Formula & Symmetry & Functional & Volume [A^3/atom] & observed \\
\hline
K$_{2}$S$_{4}$SnTh & P2/m & r2SCAN & 28 & - \\
galena (lead sulphide) & - & rev-vdW-DF2 & 27 & volume = 25.98 Å³/atom (200 K, diffraction) \\
CaCuPdZn & R3m & SOGGA & 19 & - \\
BaBiS$_{3}$ & Imma & HSE06 & 28 & - \\